Calculated properties

intermetallic Ni3In2Bi [P6/mmm], +1.5% (0001) biaxial strain
functional: DFT (r2SCAN)
εzz (z normal to the (0001) plane): -1.058 %

SrTaAsO6 [P312]
functional: DFT (PBEsol)
calculated lowest direct band-gap energy E_dir: 2.654 eV

3R-Lu2CCl2
functional: PBEsol+D3(BJ)
directionally averaged hole effective mass (harmonic mean): 0.887 m_e

strontium yttrium sodium selenide (SrYNaSe3) [Cmcm]
functional: DFT (PBEsol)
volume per atom: 26 Å³/atom

CdPbAs2 [Amm2]
functional: hybrid DFT (HSE06)
calculated energy gap: 0.0 eV

PAt3 [R-3], +1.5% (0001) biaxial strain
functional: r²SCAN+D3(BJ)
volume per atom: 42 Å³/atom

zirconium palladium silicide (Zr3Pd2Si4) [C2/m]
functional: DFT (r2SCAN)
volume per atom: 17 Å³/atom

MoSbO5 [C2/c], 4 GPa
functional: MS-PBEl
density of states within about 0.4 eV of the Fermi energy: 0.151 states/eV per atom

sodium lithium rhodium hydride (Na2LiRhH6) [P-3m1]
functional: r²SCANh
calculated lowest direct band-gap energy E_dir: 4.248 eV

Pb2SeTe [P4/mmm]
functional: GW (G₀W₀@r²SCAN)
calculated energy gap: 0.5 eV
experiment: PbSe0.5Te0.5 (alloy, Fm-3m): band gap 0.3 eV (300 K, optical gap)

intermetallic CoIr2In3 [P-3m1], lattice parameters set to CoNi2In3 values
functional: DFT (r2SCAN)
remark: doubtful
element-resolved orbital moment for the most magnetic element: 0.036 Bohr magnetons

C18Br2F10N2S2 [P2_1/c], 8 GPa
functional: HSE06+D3
calculated lowest direct band-gap energy E_dir: 2.483 eV

C4H12Cl2CoN20 [P4nc], at 8 GPa
functional: r²SCAN+rVV10
volume per atom: 8 Å³/atom
experiment: C4H12Cl2CoN20 (P4nc) at ambient pressure: volume 10.23 Å³/atom (153 K, diffraction)

NbWSe2Te2 [P3m1]
functional: r²SCAN+rVV10
cell parameter a: 3.502 Å
lattice constant c: 27.19 Å
D_calc: 7.935 g/cm3
mean nearest-neighbour distance: 2.650 Å
minimum first-shell distance around Te: 2.718 Å
d_max from Te to its first coordination shell: 2.794 Å

21R-SiC, 2 GPa
functional: DFT (PBEsol)
directionally averaged hole effective mass (harmonic mean): 0.627 m_e
experiment: SiC (α, hexagonal, P63mc) at ambient pressure: hole mass 1 m_e

Ti3Pt2Ni [P21/m]
functional: DFT (r2SCAN)
remark: doubtful: it relaxed to a cell whose proportions differ from the given one's by over 8%
formation enthalpy: -0.8 eV/atom

SbNO2Cl6 [Cmmm]
functional: r²SCAN+D3(BJ)
remark: doubtful
D_calc: 2.671 g/cm3

lanthanum aluminum lutetium oxide (La2Al3LuO9) [P3m1]
functional: DFT (PBEsol)
volume per atom: 12 Å³/atom

sodium lithium chromium fluoride (NaLi2CrF6) [R-3]
functional: DFT (PBEsol)
net magnetization: 0.3 Bohr magnetons per atom

intermetallic LaLi3Al2 [P6/mmm]
functional: r²SCAN+rVV10
calculated energy gap: 0.0 eV

Ba2CdPBi [Cmc2_1]
functional: SCAN+rVV10
directionally averaged hole effective mass (harmonic mean): 0.164 m_e
median ħω of optical transitions: 3.102 eV

MgHg3S3Te [P3m1]
functional: hybrid DFT (HSE06)
calculated energy gap: 0.0 eV

ruthenium germanide (Ru3Ge) [P6_3/mmc]
functional: hybrid DFT (HSE06)
formation enthalpy: 0.1 eV/atom

FeSbTe [P21/c]
functional: revPBE0
calculated lowest direct band-gap energy E_dir: 1.684 eV